First-principles data

* TaIrCo (P63/mmc): GAM bulk modulus K 266 GPa
* Ba2AuP (R-3m): MACE-MPA-0 (machine-learned potential) bulk modulus K 24 GPa
* Ag8In (I4/mmm): GGA-PBEsol bulk modulus K 113 GPa
* Ni3CN (Cmcm): SevenNet-0 (machine-learned potential) bulk modulus K 257 GPa
* CaZn2GaAl (I-4m2): PET-OMat-S (machine-learned potential) bulk modulus K 57 GPa
* Ni6TiSi3Ge (Amm2): MACE-MPA-0 (machine-learned potential) bulk modulus K 165 GPa
* In4AlN5 (I-4m2): GGA-PBEsol bulk modulus K 147 GPa
* Mg2RhAl3 (P63/mmc): GGA-PBEsol bulk modulus K 96 GPa
* B2TeSeS2 (P-1): PET-MAD-S 1.6+D3(BJ) (machine-learned potential) bulk modulus K 12 GPa
* Au4Cu3 (I4/mmm): PET-OMat-S (machine-learned potential) bulk modulus K 135 GPa
* HfIr3 (Pm-3m): GGA-PBEsol bulk modulus K 306 GPa; vs experimental value: bulk modulus 279 GPa (powder, high-pressure X-ray diffraction)
* Co2PtSi2 (P4/mbm): GGA-PBEsol bulk modulus K 245 GPa
* LuCuIn (P-62m): MACE-MPA-0 (machine-learned potential) (remark: doubtful: the cell is unstable against strain in DFT) bulk modulus K 80 GPa
* In4Al4AsP5Sb2 (P1): GGA-PBEsol bulk modulus K 65 GPa
* Zr4Pd3PtGe4 (Pm): MACE-MPA-0 (machine-learned potential) bulk modulus K 156 GPa
* TaW4Mo (P21/m): GGA-PBEsol bulk modulus K 297 GPa
* HfSbTe (Immm): GGA-PBEsol bulk modulus K 86 GPa
* NiAg2Cu4 (Cm): MACE-MPA-0 (machine-learned potential) bulk modulus K 122 GPa
* SnGe3Si3 (R3m): MACE-MPA-0 (machine-learned potential) bulk modulus K 69 GPa
* Ti8V3CrIr4 (Pm-3m): MACE-MPA-0 (machine-learned potential) bulk modulus K 174 GPa
* Cs2TeO2F4 (C2/m): GGA-PBEsol bulk modulus K 20 GPa
* WMo2Ga (P42/mmc): GGA-PBEsol bulk modulus K 258 GPa
* Zr3FeCu (C2/m): PET-OMat-S (machine-learned potential) (remark: doubtful) bulk modulus K 101 GPa
* Sr4Pd6Zn2Al7Ga (I-42m): PET-OMat-S (machine-learned potential) bulk modulus K 71 GPa